DFT results

DFT (PBEsol) run on F3 Hg1 Ni1 in Pm-3m finished: mean atomic volume = 12.8 Å3/atom
PET-OMAD-S+D3(BJ) (machine-learned potential) run on Cd4 Hg1 Te5 in I-4 finished: mean atomic volume = 33.0 Å3/atom
DFT-LDA run on In2 Se1 Te1 in P4/mmm, pressurized to 6 GPa finished: mean atomic volume = 22.6 Å3/atom
MACE-MPA-0 (machine-learned potential) run on Hf2 O8 Si1 Zr1 in Pmm2 finished: mean atomic volume = 11.0 Å3/atom
r2SCAN meta-GGA run on Al1 Li2 Ti1 in Fm-3m finished: mean atomic volume = 14.7 Å3/atom
DFT-LDA run on Sc2Ge2O5 in P-3m1 finished: mean atomic volume = 12.4 Å3/atom
RPBE run on Ag2InGaO4 in P2/m finished: mean atomic volume = 14.3 Å3/atom
SevenNet-l3i5 (machine-learned potential) run on zincblende cadmium selenide finished: mean atomic volume = 29.9 Å3/atom; vs expt.: CdSe (P63mc): volume 28.05 Å³/atom (diffraction)